Simulation summary

Within SCAN, CrGe2 (Fmmm) is found to have a V/N of 13.5 Å^3/atom.
Within r2SCAN, B1 Li1 Mg1 N2 (I-4m2) is found to have a V/N of 12.6 Å^3/atom.
Within WC, Al2 Ni1 (I4/mcm) is found to have a V/N of 13.7 Å^3/atom.
Experimentally, unstrained Ba1 O2 Zn1 (P3121) has a volume of 16.84 Å³/atom (diffraction). Ba1 O2 Zn1 (Cmcm) (+2% biaxial strain in the (010) plane) was studied in HSE06, where its V/N equals 15.9 Å^3/atom.
Cu2 Hf1 Se4 Zn1 (I-42m) was studied in B3PW91, where its V/N equals 23.5 Å^3/atom.
Within PET-OMat-S+D3(BJ) (machine-learned potential), As1 S2 Sb3 Se4 (Cm) is found to have a V/N of 24.7 Å^3/atom.
Within HSE06, CaPtSiGe2 (I4mm) (+2.4% biaxial strain in the (110) plane) is found to have a V/N of 19.4 Å^3/atom.
Within PBEsol, Cd2 Ru1 Ti3 (P4/mmm) is found to have a V/N of 16.8 Å^3/atom.
Within PET-OMat-S (machine-learned potential), Au3 Li1 Y4 (P4/mmm) (-1.2% biaxial strain in the (001) plane) is found to have a V/N of 23.7 Å^3/atom.
Mg1 Pd3 Sc2 (P4/mmm) (at 2.5 GPa) was studied in PBEsol, where its V/N equals 16.5 Å^3/atom.
Within SG4, O4 Si1 Sn1 (Pmmm) is found to have a V/N of 10.1 Å^3/atom.
Within PBEsol, PbTi2SnO6 (Amm2) (+1.2% biaxial strain in the (001) plane) is found to have a V/N of 12.9 Å^3/atom.
Within PBEsol, Ta3 V1 (P4/mmm) is found to have a V/N of 16.6 Å^3/atom.
As measured, N1 Ta1 (P6/mmm) has a volume of 11.31 Å³/atom (diffraction). Within r2SCAN+SOC, N1 Ta1 (Pm-3m) is found to have a V/N of 12.6 Å^3/atom.
When unstrained RuAs2 (Pnnm) is measured, the volume is 16.61 Å³/atom (diffraction). marcasite-type RuAs2 (Pnnm) (+1% uniaxial strain along [001]) was studied in LDA, where its V/N equals 16.4 Å^3/atom.
Within HSE06+D3(BJ), Al2 Br6 Ra1 (R3) is found to have a V/N of 35.2 Å^3/atom.
Ca1 Cu2 Ge2 Sc1 (P-3m1) was studied in r2SCAN-L, where its V/N equals 18.2 Å^3/atom.
Within vdW-DF3-opt2, In2Al3P5 (I-4m2) (at 1 GPa) is found to have a V/N of 22.3 Å^3/atom.
As4 Be2 Si1 Sn1 (I-4) (-0.8% biaxial strain in the (110) plane) was studied in HISS, where its V/N equals 20.0 Å^3/atom.
RbCd4P2As (R-3m) was studied in r2SCAN, where its V/N equals 26.0 Å^3/atom.
Ba2YZrO6 (C2/m) (+2.4% biaxial strain in the (001) plane) was studied in r2SCAN, where its V/N equals 16.3 Å^3/atom.
Cu2 O6 Si1 Sn1 (Pmm2) was studied in rVV10 (remark: not the ground state), where its V/N equals 12.4 Å^3/atom.
Cd1 Mg2 S2 Te3 Zn2 (Cm) was studied in r2SCAN, where its V/N equals 27.5 Å^3/atom.
Ag2 Cu1 (P4/nmm) was studied in WC, where its V/N equals 15.1 Å^3/atom.
CsCuC2 (P4/mmm) was studied in PBEsol, where its V/N equals 27.5 Å^3/atom.
Within r2SCAN, Cu1 Te2 Ti6 (P-62m) is found to have a V/N of 17.6 Å^3/atom.
HfAu4Al (Cmmm) was studied in HSE06, where its V/N equals 17.4 Å^3/atom.
Ge1 O4 Ti1 (I-4m2) (-1.2% biaxial strain in the (001) plane) was studied in PBEsol, where its V/N equals 11.0 Å^3/atom.
Within HSE06, Sr4 Te3 (R-3m) (at 0.5 GPa) is found to have a V/N of 40.5 Å^3/atom.
Within r2SCAN, Cu2 P2 Ti1 (P-3m1) is found to have a V/N of 14.3 Å^3/atom.
Within HSE06, Br6 Hf1 Rb2 (Fm-3m) is found to have a V/N of 35.9 Å^3/atom.
Within PBEsol, YInAl2N4 (I-4) (+4.5% biaxial strain in the (001) plane) is found to have a V/N of 13.1 Å^3/atom.